Simulation summary

compound; symmetry; system; theory; remark; result; lab value
(110) intermetallic HfPd2Au surface; P4/mmm; 7.3-Å-thick slab; r2SCAN; -; surface energy 1.4 J/m2; -
CaYB2O6; R-3; point defect C_B, 1 in every 8 substituted; r2SCAN; -; substitution energy E_sub 0.6 eV; -
(100) orthorhombic CdSnO3 surface; -; 11.2-Å-thick slab; HSE06; -; calculated minimum direct energy gap 2.492 eV; bulk CdSnO3 (Pnma): optical gap 3.0 eV (at an unstated temperature)
Hf3Zr2C2N3; I4mm; -; HSE06; -; density of electronic states g(E) within roughly 0.4 eV on either side of the Fermi level 0.211 states/eV per atom; -
CsKUBr6; F-43m; -; MS-PBEl; doubtful; calculated Eg 0.0 eV; -
ordered TiPtS3Te0.5Se0.5; P1; -; HSE06+D3(BJ); -; effective mass of electrons 0.40 m_0; -
copper germanide (Cu7Ge); Fm-3m; neutral point defect Vac_Cu (next to 12 Cu), 32 atoms per supercell; r2SCAN; -; "average outward breathing displacement of the defect's nearest neighbours -0.012 Å; greatest distance moved by any host atom 0.012 Å"; -
LiTaO3; Cmcm; Mo substituting for Ta, 1 in 6; PBEsol; doubtful; largest single-site spin moment (m_max) 0.784 Bohr magnetons; -
CdI2-type HfSe2; -; point defect Mo_Hf, 1 in every 9 substituted; SCAN; doubtful: the moment doesn't fit the electron count, so bands are partly filled on this k-mesh; "net spin magnetisation per cell 0.803 Bohr magnetons; largest single-site spin moment (m_max) 0.780 Bohr magnetons"; -
chromium carbide (Cr3C2); Cmcm; point defect W_Cr (site 1 of 2), 1 in every 18 substituted; HSE06; doubtful: it includes the strain energy of another functional's geometry; substitution energy E_sub -0.1 eV; -
intermetallic FeCu2Al2In2; F222; -; PET-OMat-S (machine-learned potential); -; enthalpy of mixing ΔH_mix from the I4/mmm end members FeCu2Al4 and FeCu2In4 80.03 meV atom⁻¹; -
Pd4Te; P-421c; (110) surface, 15.2 Å film; optB88-vdW; doubtful: it includes the strain energy of another functional's geometry; surface energy 0.5 J/m2; -
(001) MgH2OCl2 surface; Pnma; 5.6-Å-thick slab; v2-sregTM; -; valence band maximum below the vacuum level 6.0 eV; -
CdInSbS; R3m; -; r2SCAN; -; "cell length a 4.444 Å; c-axis length 21.37 Å; crystal density 5.193 g cm⁻³; mean nearest-neighbour (NN) spacing 2.628 Å; closest atom–atom distance 2.537 Å"; -
IrRuNi6Ge2Si6; R3; -; r2SCAN; -; volume 12 Å^3/atom; -
YRh2Ga2; Cmme; Sn substituting for Ga (4-fold site), 1 in 12; AM05; -; density of electronic states g(E) within roughly 0.4 eV on either side of the Fermi level 0.509 states/eV per atom; -
calcium indium oxide (Ca3InO); Pm-3m; -; mBEEF; -; formation energy -1.5 eV atom⁻¹; -
strontium indium oxide (Sr2In2O5); C2/m; -; GW (G₀W₀@PBE); -; calculated Eg 2.8 eV; -
Zn6S5Te; R3; point defect P_S (site 3 of 3), 1 in every 20 substituted; PET-OMat-S (machine-learned potential); -; substitution energy E_sub 1.5 eV; -
intermetallic TaMn; Pm-3m; -; LDA; -; "density of electronic states g(E) within roughly 0.2 eV on either side of the Fermi level 0.286 states/eV per atom; mean magnitude of the group velocity on the Fermi surface 6.229 10⁵ m/s"; -
intermetallic RuRhAl2; Fm-3m; neutral point defect Vac_Ru, 32 atoms per supercell, pure elements as reference; HSE06; doubtful: it includes the strain energy of another functional's geometry; formation enthalpy 2.1 eV; -
intermetallic ZrCoNiZn; F-43m; neutral point defect Ni_Co, 32 atoms per supercell, pure elements as reference; r2SCAN; doubtful: it includes the strain energy of another functional's geometry; formation enthalpy -2.0 eV; -
Cs3KS2; P-4m2; Bi substituting for S, 1 in 8; r2SCAN; -; substitution energy E_sub 3.0 eV; -
NbOCl2Br; C2; -; rVV10; -; "cell length a 12.54 Å; b-axis lattice constant 3.915 Å; c-axis length 10.94 Å"; -